First-principles data

When the (001) surface plane of Ca2SiO4 (C2/c, #15) (8.9 Å thick film) is calculated with DFT-PBEsol, the ionization potential (IP) is 6.54 eV.

We ran DFT-PBEsol on Pb3Au (I-42m, #121) and found that its unit cell dimension a is 11.98 Å, its lattice parameter c is 5.916 Å, its crystal density is 12.81 g/cm^3, its average nearest-neighbor distance ⟨dNN⟩ is 3.002 Å and its shortest interatomic distance d_min is 2.989 Å. In the lab, it shows a = 11.959, c = 5.877 Å (diffraction) and a density of 12.8 g/cm³ (tetragonal).

We ran MGGAC on As_P in InB4N4P (R3m, #160) (with 14.3% arsenic) and found that its DOS near EF (about ±0.4 eV) is 0.123 states/eV per atom.

When the (001) surface plane of V4MgS8 (F-43m, #216) (14.6 Å thick film) is calculated with HISS, the net spin moment is 0.46 μB per atom.